LiNbO3-type zinc metastannate
functional: HSE06
calculated least direct gap: 3.20 eV
density: 6.87 g/cm³
energy above competing phases: 42 meV/atom
expt.: band gap 3.4 eV

potassium carbide [I4_1/acd]
functional: HSE06
calculated least direct gap: 4.55 eV

Ho2MgTe4 (holmium magnesium telluride) [Fd-3m]
functional: HSE06
remark: 4f levels left out
calculated least direct gap: 1.26 eV
calculated band gap with spin-orbit coupling: 0.96 eV

defect chalcopyrite cadmium indium telluride
functional: r2SCAN+rVV10
calculated least direct gap: 1.34 eV
expt.: smallest direct gap 1.25 eV (293 K, unpolarized, optical absorption)

KNbSBr4 [C2]
functional: HSE06+D3
calculated least direct gap: 2.66 eV
calculated band gap with spin-orbit coupling: 2.45 eV
density: 3.97 g/cm³
energy above competing phases: 69 meV/atom

wurtzite gallium arsenide [P6_3mc]
functional: HSE06
calculated least direct gap: 1.35 eV
expt.: GaAs (sphalerite, F-43m): band gap 1.43 eV (at Γ)

Ca3VN3 [Cmcm]
functional: HSE06
calculated least direct gap: 1.89 eV

layered hexagonal MoMgN2
functional: HSE06
calculated least direct gap: 2.44 eV
calculated band gap with spin-orbit coupling: 1.21 eV
density: 6.48 g/cm³
energy above competing phases: -234 meV/atom

Ge3TeSe2 [P3m1]
functional: HSE06
calculated least direct gap: 0.80 eV
calculated band gap with spin-orbit coupling: 0.69 eV

β-barium hexafluorozirconate
functional: HSE06
calculated least direct gap: 8.77 eV

BiK3As6Se12 [P-3]
functional: HSE06
calculated least direct gap: 2.14 eV
calculated band gap with spin-orbit coupling: 1.88 eV

2H-barium manganite [P6_3/mmc]
functional: HSE06
calculated least direct gap: 3.97 eV
density: 5.86 g/cm³
energy above competing phases: -24 meV/atom
expt.: BaMnO3 (β, hexagonal, P63/mmc): density 6.11 g/cm³ (X-ray density)

CdMg2TeSe2 [P6_3mc]
functional: HSE06
calculated least direct gap: 1.88 eV
calculated band gap with spin-orbit coupling: 1.58 eV

Sr2Cu2ZnO2S2 [I4/mmm]
functional: r2SCAN
calculated least direct gap: 1.56 eV

barium polonide [Fm-3m]
functional: HSE06
calculated least direct gap: 2.54 eV

ZnSiSb2 [I-42d]
functional: HSE06
calculated least direct gap: 1.40 eV
calculated band gap with spin-orbit coupling: 0.97 eV

Bi3SbS6 [P21/m]
functional: HSE06
calculated least direct gap: 2.06 eV
calculated band gap with spin-orbit coupling: 1.55 eV

La3YO6 (lanthanum yttrium oxide) [Ia-3]
functional: r2SCAN
calculated least direct gap: 3.73 eV

Ag2HgSnS4 [I-42m]
functional: HSE06
calculated least direct gap: 1.01 eV
calculated band gap with spin-orbit coupling: 0.99 eV
density: 5.53 g/cm³
energy above competing phases: -17 meV/atom
expt.: Ag2HgSnS4 (orthorhombic): density 5.774 g/cm³ (calculated from lattice parameters, X-ray); Ag2HgSnS4 (wurtzite-stannite, Pmn21): band gap 1.32 eV

RbSnIO6 [P6322]
functional: HSE06
calculated least direct gap: 4.34 eV
calculated band gap with spin-orbit coupling: 4.19 eV

nickel orthotellurate [R3]
functional: r2SCAN+U
calculated least direct gap: 2.44 eV
expt.: optical gap 2.6 eV (roughly, the onset of strong interband transitions, at 4.2 and 300 K, from optical transmittance, on a single crystal)

scheelite-type BaMoO4 [I41/a]
functional: HSE06
calculated least direct gap: 5.56 eV
expt.: optical gap 4.3 eV (scheelite, powder, solid-state synthesis at 900 C, crystallite size 154 nm, UV-Vis absorption)

Sr2SnO4 [Cmce]
functional: HSE06
calculated least direct gap: 4.81 eV
density: 5.73 g/cm³
energy above competing phases: -11 meV/atom
expt.: optical gap 4.6 eV (roughly, at an unstated temperature, by optical absorption)

ordered ZnTe0.2Se0.8 [I-4m2]
functional: HSE06
calculated least direct gap: 2.13 eV
calculated band gap with spin-orbit coupling: 1.89 eV

ZrGeTe4 [Cmc2_1]
functional: HSE06
calculated least direct gap: 0.74 eV
calculated band gap with spin-orbit coupling: 0.51 eV
expt.: band gap 0.5 eV (photoresponse onset)

CuMg3O4 (copper magnesium oxide) [I4/mmm]
functional: HSE06
calculated least direct gap: 1.88 eV

ThTi7O16 (thorium titanium oxide) [P1]
functional: r2SCANh
calculated least direct gap: 3.99 eV
calculated band gap with spin-orbit coupling: 3.91 eV
density: 4.95 g/cm³
energy above competing phases: 73 meV/atom

ordered In1.5Al0.5O3 [Ia-3]
functional: HSE06
calculated least direct gap: 3.23 eV

MgIn2O4 [Imma]
functional: HSE06
calculated least direct gap: 3.01 eV
density: 6.04 g/cm³
energy above competing phases: 23 meV/atom

perovskite terbium manganite
functional: r2SCAN
remark: 4f levels left out
calculated least direct gap: 1.18 eV
expt.: smallest direct gap 1.7 eV (single crystal, 295 K, ellipsometry)

CrCuAs2Se6 [C2]
functional: HSE06
calculated least direct gap: 1.26 eV

Bi4HgSe7 (bismuth mercury selenide) [C2/m]
functional: HSE06
calculated least direct gap: 1.05 eV